| Compound | Space group | Case | Theory | Volume [Å³ per atom] | measured |
|---|---|---|---|---|---|
| BiIn3O6 | R3 | (11-20) biaxial strain, ε = +1.2% | GGA-PBE | 14.3 | - |
| KBiGe2O6 | I-42m | - | GGA-PBEsol | 11.0 | - |
| Pb2RuNbO6 | P4/mmm | - | MACE-MPA-0 (machine-learned potential) | 13.5 | - |
| Pd2SiGe | P21 | - | GGA-PBE | 15.8 | - |
| anatase-type SnO2 | - | - | SevenNet-0 (machine-learned potential) | 14.2 | SnO2 (P42/mnm): volume 11.92 Å³/atom (diffraction) |
| antiperovskite Co3InN | - | - | revPBE | 11.7 | - |
| Hf2CrN3 | P-6m2 | pressure: 4 GPa | CHGNet 0.3.0 (machine-learned potential) | 10.8 | - |
| SrSnO3 | Imma | (001) biaxial strain, ε = -1.5% | rigid-ion Morse (force field) | 13.1 | unstrained SrSnO3 (Pnma): volume 13.07 Å³/atom (diffraction) |